First-principles data

When Fe2Al3Sn (Fd-3m) is calculated with HISS, the density of states within about 0.4 eV of the Fermi level is 0.343 states/eV per atom.
We ran PBEsol+D3 on orthorhombic C6H5I2N (P2_12_12_1, orthorhombic) (+1% biaxial strain in the (010) plane) and found that its electron effective mass is 1.72 m_e.
We ran PBEsol+D3(BJ) on cubic HLuO (F-43m, cubic) and found that its volume is 11 Å³/atom.
We ran r²SCAN+rVV10 on rhombohedral BiSe6Sr2Ti (R-3, rhombohedral) and found that its calculated band gap is 0.0 eV.
We ran SevenNet-0 (machine-learned potential) on Y2BiTe (R-3m) and found that its volume is 31 Å³/atom.
When cubic CoIr7 (Fm-3m, cubic) is calculated with DFT (PBEsol), the elastic constant C44 is 273.5 GPa, the largest spin moment on one atom is 0.670 μB, the Poisson's ratio (Hill average) is 0.230, the longitudinal speed of sound in a polycrystal is 5.559 km/s, the transverse speed of sound in a polycrystal is 3.291 km/s and the elastic Debye temperature is 454.1 K.
We ran hybrid DFT (HSE06) on tetragonal tantalum digermanide (P4/nmm, tetragonal) and found that its bulk modulus is 162 GPa.
We ran CAM-B3LYP on orthorhombic boron monosulfide (Fmm2, orthorhombic) and found that its calculated smallest direct gap is 7.543 eV.
When In2O3 (Cmc21) (-3% biaxial strain in the (001) plane) is calculated with HSEsol, the calculated smallest direct gap is 2.726 eV. When unstrained In2O3 (cubic bixbyite, Ia-3) is measured, the band gap is 2.7 eV (single crystal, photoemission).
When MAX-phase InNZr2 (+0.8% biaxial strain in the (0001) plane) is calculated with DFT (r2SCAN), the volume is 18 Å³/atom.
When monoclinic CeP5 (P2_1/m, monoclinic) is calculated with hybrid DFT (HSE06), the calculated band gap is 0.0 eV.
When gamma-tellurium(IV) oxide is calculated with DFT (PBEsol), the volume is 15 Å³/atom. As measured, it has a volume of 15.23 Å³/atom (diffraction).
When Ta3Sn (Pm-3n) (+1% uniaxial strain along [111]) is calculated with DFT (r2SCAN), the density of states within about 0.2 eV of the Fermi level is 1.052 states/eV per atom, the energy relative to the unstrained cell is 0.577 meV/atom and the uniaxial stress, positive in tension is 0.868 GPa.
When rhombohedral Sb3Te4 (R-3m, rhombohedral) (at 4.5 GPa) is calculated with rev-vdW-DF2, the volume is 30 Å³/atom.
We ran DFT (PBEsol) on rhombohedral CdLaSSb (R-3m, rhombohedral) and found that its hole mass (harmonic mean over directions) is 0.412 m_e.
We ran MACE-MPA-0 (machine-learned potential) on tetragonal Cr3Re4 (I4/mmm, tetragonal) (+2.25% shear strain between [100] and [001]) and found that its energy relative to the unstrained cell is 2.491 meV/atom and its shear stress is 2.626 GPa.
We ran DFT (r2SCAN) on monoclinic CuZr4 (C2/m, monoclinic) and found that its density of states within about 0.2 eV of the Fermi level is 1.023 states/eV per atom.
We ran DFT-LDA on cubic Co4NbPt (F-43m, cubic) (+1.5% biaxial strain in the (001) plane) and found that its density of states within about 0.2 eV of the Fermi level is 1.699 states/eV per atom, its spin polarisation near the Fermi level is -61.88 %, its largest spin moment on one atom is 0.969 μB, its magnetocrystalline anisotropy (positive for an easy axis) is 0.142 meV/atom, its magnetocrystalline anisotropy per volume (positive for an easy axis) is 1.920 MJ/m³ and its orbital moment of the most magnetic element is 0.045 μB.
We ran DFT (r2SCAN) on tetragonal AgCrTi2 (P4/mmm, tetragonal) and found that its bulk modulus is 136 GPa.
We ran hybrid DFT (HSE06) on zircon scandium orthovanadate and found that its calculated band gap is 4.2 eV. In the lab, it shows an optical gap of 3.49 eV (77 K, lowest band of the luminescence excitation spectrum).
We ran DFT (r2SCAN) on tetragonal Fe2MgPd9 (I4/mmm, tetragonal) (I4/mmm order with 56% unlike pairs) and found that its magnetic moment is 0.8 μB/atom.
When tetragonal lithium carbodiimide (I4/mmm, tetragonal) (-1% biaxial strain in the (001) plane) is calculated with DFT (PBEsol), the static dielectric constant is 5.
When MoRu3 (Pmm2) (+2% uniaxial strain along [010], other dimensions held) is calculated with DFT-LDA, the density of states within about 0.2 eV of the Fermi level is 0.948 states/eV per atom and the mean Fermi velocity is 4.478 10⁵ m/s.
When Ba2MgUO6 (Fm-3m) is calculated with DFT (r2SCAN) (remark: without LO-TO splitting), the highest zone-center phonon is 751 cm-1. Measurements on it find a highest zone-centre phonon of 753 cm⁻¹ (powder, Raman).